Within DFT (PBEsol), the La-Ir-Co compound LaIrCo2 (C2/m, No. 12) (remark: doubtful: it relaxed to a cell whose proportions differ from the given one's by over 8%) is found to have an atomic volume of 18.1 Å3/atom. Within rVV10, Y4Sb2S3 (P-3m1, No. 164) (remark: without LO-TO splitting) is found to have a top zone-centre optical mode of 253 cm-1. Within DFT (PBEsol), Si3P4 (Fd-3m, No. 227) is found to have a ΔE_f of -0.05 eV per atom. Zn6SeTe5 (Pmm2, No. 25) was studied in Stillinger-Weber (force field) (remark: without LO-TO splitting), where its top zone-centre optical mode equals 305 cm-1. Within r2SCAN meta-GGA, AlInNb2O8 (Cm) is found to have a B_0 of 177 GPa. Sr2P2O2S3 (C2/m, No. 12) was studied in HSE06 hybrid DFT, where its density equals 3.452 g/cm^3, its avg. NN distance r_NN equals 2.095 Å, its a equals 12.88 Å, its unit cell dimension b equals 3.701 Å, its length of lattice vector c equals 9.350 Å and its β angle of the conventional unit cell equals 128.0 degrees. calcium indium germanide (CaInGe) (P3m1, No. 156) was studied in DFT (PBEsol) (remark: doubtful: differences from other cells or methods may come from unequal k-meshes, smearings or other settings), where its ab-plane electron-phonon resistivity at room temperature equals 60.88 micro-ohm cm, its ρ_ph(300 K) along c equals 50.54 micro-ohm cm, its electron-phonon coupling constant λ equals 0.816 and its conduction-electron mean free path at room temperature equals 4.221 nm. Within PET-OMat-S+D3(BJ) (machine-learned potential), BaMg2Sb2O8 (R-3) (remark: without LO-TO splitting) is found to have a top zone-centre optical mode of 773 cm-1. barium tantalum niobium oxide (Ba2TaNbO6) (Fm-3m, No. 225) was studied in r2SCAN meta-GGA, where its DOS within ~0.4 eV of E_F equals 0.268 states/eV per atom, its arithmetic mean of the Voigt and Reuss shear moduli equals 99.11 GPa, its Hill Young's modulus E_H equals 253.0 GPa, its highest Γ-point phonon frequency of the simulation cell equals 706.9 cm-1, its BaNbO3–BaTaO3 mixing energy (Pm-3m endmembers as reference) equals -7.781 meV per atom and its Poisson's ratio (Voigt–Reuss–Hill average) equals 0.276. LiSb3O4Cl2 (Amm2, No. 38) (under biaxial strain of +3% in the (100) plane) was studied in HSE06 hybrid DFT (remark: without LO-TO splitting), where its top zone-centre optical mode equals 587 cm-1. Within r2SCAN meta-GGA, the Mg-Ti-Ni compound MgTiNi4 (F-43m, No. 216) is found to have an atomic volume of 12.4 Å3/atom. cobalt distannide (Fm-3m, No. 225) (under biaxial strain of +0.5% in the (001) plane) was studied in MACE-MPA-0 (machine-learned potential), where its atomic volume equals 19.7 Å3/atom. Measurements on unstrained CoSn2 (I4/mcm) find a volume of 18.42 Å³/atom (diffraction). yttrium rubidium oxide (YRbO2) (R-3m, No. 166) was studied in r2SCAN meta-GGA, where its onset energy of strong light absorption (abs. coeff. 10/μm) equals 4.843 eV, its R(589 nm) equals 9.509 %, its RI at 589 nm equals 1.885, its 589 nm extinction coefficient equals 0.096, its RI at 193 nm equals 2.065 and its 193 nm extinction coefficient equals 0.593. Within DFT (PBEsol), Ga2O3 (Pnnm) (remark: without LO-TO splitting) is found to have a top zone-centre optical mode of 1036 cm-1. Measurements on Ga2O3 (monoclinic beta, C2/m) find a highest zone-centre phonon of 766.9 cm⁻¹ (single crystal, 293 K, polarized micro-Raman). Within DFT (PBEsol), PdCu3 (P63/mmc) is found to have a DOS within ~0.2 eV of E_F of 0.341 states/eV per atom and an energy per atom referenced to the I4/mmm structure of 0.19 meV per atom. cesium indium sulfide (CsInS2) (C2/c, No. 15) (at the lattice parameters of CsGaS2) was studied in DD-r2SCANH+SOC, where its calculated minimum direct band gap equals 4.637 eV. Within LDA (VWN), the Ru-Cu-Ga compound RuCuGa2 (P4/mmm, No. 123) (at the lattice parameters of RuIrGa2) is found to have a DOS within ~0.2 eV of E_F of 0.502 states/eV per atom. Within MS1, the Mg-Sn compound MgSn2 (R-3m, No. 166) is found to have an atomic volume of 27.3 Å3/atom. Within DFT (PBEsol), Ba2ZnH6 (P-3m1) is found to have a wavenumber of the lowest-lying optical phonon at the Brillouin zone centre (negative if imaginary) of 99.90 cm-1, an average high-frequency dielectric constant of 6.272, a n_∞ (orientational average) of 2.505 and a linear birefringence (e-ray index minus o-ray index) of -0.083. BaAlP2O8 (P-3m1) was studied in r2SCAN meta-GGA, where its wavenumber of the lowest-lying optical phonon at the Brillouin zone centre (negative if imaginary) equals 23.76 cm-1. Within DFT (PBEsol), Cd7ZnS8 (P3m1) is found to have a wavenumber of the lowest-lying optical phonon at the Brillouin zone centre (negative if imaginary) of 20.89 cm-1, an average lattice thermal conductivity at room temperature of 7.949 W/(m·K), an in-plane (⊥ c) lattice thermal conductivity at room temperature of 8.385 W/(m·K), a c-axis lattice thermal conductivity at room temperature of 7.077 W/(m·K) and an average lattice thermal conductivity of the isotopically pure crystal at room temperature of 8.254 W/(m·K). TiMoSiGe3 (C2, No. 5) was studied in HSE06 hybrid DFT, where its atomic volume equals 14.9 Å3/atom. the Zr-V-Mn compound Zr2VMn (R-3m, No. 166) was studied in DFT (PBEsol), where its elastic tensor component C33 equals 180.2 GPa, its elastic tensor component C44 equals 53.75 GPa, its highest Γ-point phonon frequency of the simulation cell equals 222.1 cm-1, its largest local spin magnetic moment μ_spin equals 1.874 μB, its Poisson's ratio (Voigt–Reuss–Hill average) equals 0.359 and its longitudinal sound velocity v_l (polycrystalline) equals 5.123 km/s. Within HSE06 hybrid DFT, the Cu-Pt-Al compound Cu2PtAl3 (Cmmm, No. 65) is found to have a wavenumber of the lowest-lying optical phonon at the Brillouin zone centre (negative if imaginary) of 81.29 cm-1. SrCaTi2O6 (R3) was studied in MS-B86bl, where its CaTiO3–SrTiO3 mixing energy (R-3 endmembers as reference) equals 0.837 meV per atom. ZrSrO2Se (P4mm, No. 99) was studied in RPA@r2SCAN, where its ΔE_f equals -3.00 eV per atom. Within DFT (PBEsol), the Ta-Ir-Co-Al compound TaIrCoAl (R3m, No. 160) (under biaxial strain of -3% in the (110) plane) is found to have an atomic volume of 13.6 Å3/atom. Pb2GeSn (P3m1, No. 156) was studied in r2SCAN meta-GGA, where its atomic volume equals 35.2 Å3/atom. VNbHfSrO8 (Cm, No. 8) was studied in HSE06+BSE, where its electron–hole binding energy of the lowest direct excitonic state equals 1.699 eV, its optical gap (lowest bright exciton) equals 3.752 eV and its 589 nm refractive index with excitonic contributions included equals 1.986. niobium vanadium nitride (NbVN2) (Imm2, No. 44) (+1.2% uniaxial strain parallel to [001]) was studied in r2SCAN meta-GGA, where its DOS within ~0.2 eV of E_F equals 0.120 states/eV per atom, its ΔE vs. the undeformed cell equals 2.218 meV per atom and its uniaxial tensile stress (negative in compression) equals 6.092 GPa. Within PET-OMAD-S (machine-learned potential), Y2ZnAl3 (P63/mmc) is found to have an arithmetic mean of the Voigt and Reuss shear moduli of 47.85 GPa, a Hill Young's modulus E_H of 117.5 GPa, an elastic tensor component C11 of 143.7 GPa, an elastic tensor component C12 of 34.02 GPa, an elastic tensor component C13 of 42.63 GPa and an elastic tensor component C33 of 122.5 GPa. yttrium ruthenium silicide (YRuSi) (P4/nmm, No. 129) was studied in HSE06 hybrid DFT, where its ΔE_f equals -1.00 eV per atom.